[SevenNet-l3i5 (machine-learned potential)] BaSc₄Si₃ (P4/mmm): lowest zone-center optical phonon frequency (negative if imaginary) = 65.77 cm-1
[PET-MAD-S 1.6 (machine-learned potential)] ordered In₀.₅Al₀.₅Sb (R3m): bulk modulus K = 46 GPa
[PBE] Ta5NbV2C8 (P2/m), +0.5% uniaxial strain along [100]: volume per atom = 11 Å^3/atom
[PBEsol] Hf₂ZrNbO₈ (Pmm2), +1% (001) biaxial strain: energy difference ΔE with respect to the unstrained lattice = 3.779 meV/atom, mean in-plane normal stress in the tension-positive convention = 5.891 GPa
[LDA] YLiS₂O₈ (Amm2): lattice parameter a = 6.554 Å, cell parameter along the b axis = 6.709 Å, c-axis lattice parameter = 6.107 Å, ρ = 3.561 g/cm3, ⟨d_NN⟩ = 1.590 Å, minimum distance from O to its nearest neighbors = 1.450 Å
[MACE-MPA-0+D3(BJ) (machine-learned potential)] ScAl3O6 (R3): elastic constant C44 = 112.4 GPa, ν_VRH = 0.268, longitudinal sound velocity v_l (polycrystalline) = 9.612 km s⁻¹, transverse sound velocity v_t of the polycrystalline aggregate = 5.415 km s⁻¹, θ_D from elastic constants = 854.3 K
[optB88-vdW] Ge₅S₂SeTe₂ (I4mm): harmonic average of the effective mass of holes over crystal directions = 0.228 mₑ
[PBE] MgZn2O3 (Cmc21), -3% biaxial strain in the (001) plane: energy difference ΔE with respect to the unstrained lattice = 15.27 meV/atom, mean in-plane normal stress in the tension-positive convention = -6.659 GPa
[PBE] CaHgAs (P6₃/mmc): density of electronic states g(E) within roughly 0.2 eV on either side of the Fermi level = 0.410 states/eV per atom
[PBE0@PBE] zinc-blende beryllia, -0.8% (111) biaxial strain: theoretical bandgap energy = 9.4 eV; vs experiment: unstrained BeO (wurtzite, P63mc): band gap 10.6 eV
[rVV10] ordered W₀.₂₅Mo₀.₇₅O₃ (Pm): volume per atom = 13 Å^3/atom
[PBEsol] nickel(II) orthosilicate spinel, alternating spin-up and spin-down (001) planes: highest spin moment of any atom = 1.560 Bohr magnetons, total energy minus that of the run with ferromagnetic starting moments = 21.56 meV per Ni atom; vs experiment: Ni2SiO4 (Pnma): ordered moment 2.08 μB (for Ni, 2 K, neutron powder diffraction)
[PET-OMAD-S (machine-learned potential)] InAlPSb (P3m1), ε_biax = +2.25% in the (112̄0) plane, all other strains zero: energy difference ΔE with respect to the unstrained lattice = 10.89 meV/atom, mean in-plane normal stress in the tension-positive convention = 2.737 GPa
[PBEsol] ordered In₀.₇₅Ga₀.₂₅S, 2D sheet (remark: doubtful): minimum distance from Ga to its nearest neighbors = 2.352 Å
[SevenNet-0 (machine-learned potential)] ordered InP₀.₇₅Sb₀.₂₅ (Amm2), +2.4% uniaxial deformation along [010]: volume per atom = 29 Å^3/atom
[PET-OMat-S (machine-learned potential)] Cs2MoNaF6 (Fm-3m), -1.2% biaxial strain in the (111) plane: lowest zone-center optical phonon frequency (negative if imaginary) = 66.65 cm-1
[PET-OMAD-S (machine-learned potential)] HfTi3Si8 (Pmm2): bulk modulus K = 133 GPa
[LDA] orthorhombic zinc germanium nitride: total energy with respect to the P21/c structure = -90.08 meV/atom
[PBEsol] 4H-gold (P6₃/mmc) (remark: doubtful): volume per atom = 17 Å^3/atom; vs experiment: Au (Fm-3m): volume 16.88 Å³/atom (293 K, diffraction)
[MACE-MPA-0 (machine-learned potential)] VOs2Al (Fm-3m): volume per atom = 14 Å^3/atom
[PBEsol] B1 magnesium sulphide, -1% (001) biaxial strain: CBM effective mass = 0.34 mₑ
[PBE] γ''-NbNi3 (I4/mmm): ρ = 9.019 g/cm3, ⟨d_NN⟩ = 2.571 Å, lattice parameter a = 3.636 Å, c-axis lattice parameter = 7.490 Å, average Ni-site bond length (12 nearest neighbors) = 2.597 Å; vs experiment: a = 3.624, c = 7.406 Å (γ'' (body-centred tetragonal))
[PBE] LaLuO₃ (lanthanum lutetium oxide) (C2/m): minimum distance from Lu to its nearest neighbors = 2.104 Å, longest Lu bond length in the first coordination shell = 2.246 Å
[GLLB-SC] BaZrO₂Cl₂ (P4mm), under 16 GPa (remark: doubtful): harmonic average of the effective mass of holes over crystal directions = 1.844 mₑ